First-principles data

A sheet of NbSn2S6 in R-3 (1 layer) was studied in rVV10 (remark: doubtful: the cells may differ in a second way, such as a distortion that only some of them made, so their differences needn't come from the stated change), where its work function equals 6.26 eV.
Within HSE, the (100) surface of SrZn2Ge2 in P4/nmm (6.5 Å film) (remark: doubtful) is found to have a density of states within about 0.2 eV of the Fermi level of 0.359 states/eV per atom.
Within HSE12s, CaMg5P4 in P-3m1 is found to have a calculated smallest direct gap of 2.773 eV.
the TiVN(100) surface in P4/nmm (thickness t = 6.0 Å) was studied in GGA-PBEsol, where its calculated band gap equals 0.00 eV.
Nb3Mo2CrC5N in Cm was studied in GGA-PBEsol (remark: not the ground state; doubtful), where its energy of mixing from Nb3Mo2CrN6 and Nb3Mo2CrC6 in the C2/m structure equals -11.76 meV/atom.
Sn replacing Ga (11-fold site) in TiIrGa5 in P4/mmm (1 out of 20) was studied in PBEsol+DMFT, where its largest lasting moment of a d shell in the paramagnet equals 0.178 μB and its largest instantaneous moment of a d shell equals 1.659 μB.
Within HSE, the Cd5HgTe6(100) surface in C2 (thickness t = 6.9 Å) is found to have an electron affinity of 3.53 eV.
SnGeO3 in P21/c was studied in rVV10, where its lattice constant a equals 6.712 Å, its lattice constant b equals 9.050 Å and its lattice constant c equals 5.921 Å.
Within r²SCAN, Ga replacing vanadium in D022 VAl3 in I4/mmm (1 out of 9) is found to have a lattice constant a of 3.788 Å, a lattice constant c of 8.181 Å, a mean distance from the doped site to its 12 nearest neighbours of 2.801 Å and a change in volume per atom of 1.620 %.
A neutral vacant Ge site in Ti3Ge in Pm-3n (32-atom host supercell, Ge-rich regime) was studied in GGA-PBEsol, where its formation energy equals 4.45 eV.
Zr replacing Cu in stannite-type Cu2ZnSnSe4 (1 out of 10) was studied in HSE, where its calculated widest gap near the Fermi level equals 0.425 eV and its calculated gap between filled and empty levels equals 0.000 eV. In experiments on undoped Cu2ZnSnSe4 (I-4), the band gap is 1.0 eV.
Sc3InCr2O12 in Amm2 was studied in LAK (remark: doubtful), where its hole mass (harmonic mean over directions) equals 2.083 m_e.
Within M08-HX, CdZn5S5Te in P3m1 is found to have a calculated widest gap near the Fermi level of 3.447 eV and a calculated gap between filled and empty levels of 3.447 eV.
Within HSE, neutral antisite Zr on the Ti sublattice (site 3 of 3) in ZrTiN2 in P4mm (periodic cell with 48 atoms) is found to have a density of states within about 0.4 eV of the Fermi level of 0.316 states/eV per atom.
Ce3YAg8In4 in Pm-3m was studied in GGA-PBEsol, where its volume equals 21.1 Å³/atom.
Within PBEsol+D3(BJ), the CdHg2S3(010) surface in Cc (thickness t = 6.2 Å) is found to have an ionization energy of 5.60 eV.
Nb2AsP in C2 was studied in SG4, where its calculated gap between filled and empty levels equals 0.000 eV.
Within r²SCAN+SOC, the (10-10) surface of Ti3Nb3Ge2Si in P-62m (17.7 Å film) is found to have a density of states within about 0.2 eV of the Fermi level of 0.582 states/eV per atom.
Within r²SCAN, Ce replacing Gd in anti-ThCr2Si2-type Gd2BiO2 (25% Ce-doped) is found to have a density of states within about 0.4 eV of the Fermi level of 0.291 states/eV per atom, a net spin moment of the cell of 21.71 μB and a largest spin moment on one atom of 6.851 μB.
the BaCaAu2(110) surface in Fm-3m (thickness t = 5.3 Å) was studied in HSE (remark: doubtful: it includes the strain energy of another functional's geometry), where its surface energy equals 0.34 J/m2.
Within r²SCAN, YGaGe in P3m1 is found to have a lattice constant a of 4.103 Å, a lattice constant c of 4.326 Å, a density of 6.089 g/cm³, a mean distance to the nearest neighbour of 2.640 Å and a shortest distance between two atoms of 2.488 Å.
InBi in Cmce was studied in HSE, where its density of states within about 0.4 eV of the Fermi level equals 0.502 states/eV per atom.
the Al3As2Sb(010) surface in Pmn21 (thickness t = 12.4 Å) was studied in HSE, where its electron affinity equals 4.15 eV.
Within GGA-PBEsol, a film with its surfaces parallel to the (100) planes of Sc2Se (approximately 7 Å thick) is found to have a density of states within about 0.2 eV of the Fermi level of 1.109 states/eV per atom.
B replacing Si in Zn3Si3WO12 in R3 (1 out of 6) was studied in HSE, where its lattice constant a equals 10.96 Å, its lattice constant c equals 7.393 Å, its mean distance from the doped site to its 4 nearest neighbours equals 1.484 Å and its change in volume per atom equals -1.110 %.
Within PET-OMat-S (machine-learned potential), the Na3Sr3Sb2Bi(10-10) surface in P-62m (thickness t = 21.3 Å) is found to have a surface energy of 0.53 J/m2.
Within r²SCAN, the (010) surface of Co2V2O7 in C2/m (4.2 Å film) is found to have a largest spin moment on one atom of 2.495 μB.
Within r²SCAN, Cl replacing O (next to 1 Ge and 1 Si) in GeSiN2O in Pc (1 out of 8) (remark: doubtful: two programs disagree under PBEsol) is found to have a substitution energy of 4.98 eV.
A neutral In-on-Mg antisite in MgIn2GeO6 in R3 (40-atom cell, from the pure elements) was studied in r²SCAN, where its formation energy equals 4.32 eV.
Within GGA-PBEsol, Tl replacing In in InGaAl4Sb6 in Pm (1 out of 4) is found to have a substitution energy of 0.57 eV.
Nb replacing Ta in K2TaRuO6 in Fm-3m (1 out of 4) was studied in TM (remark: not the ground state; doubtful: it includes the strain energy of another functional's geometry), where its substitution energy equals 0.38 eV.
SnMoSe3Te in Pm was studied in HSE, where its calculated band gap equals 0.00 eV.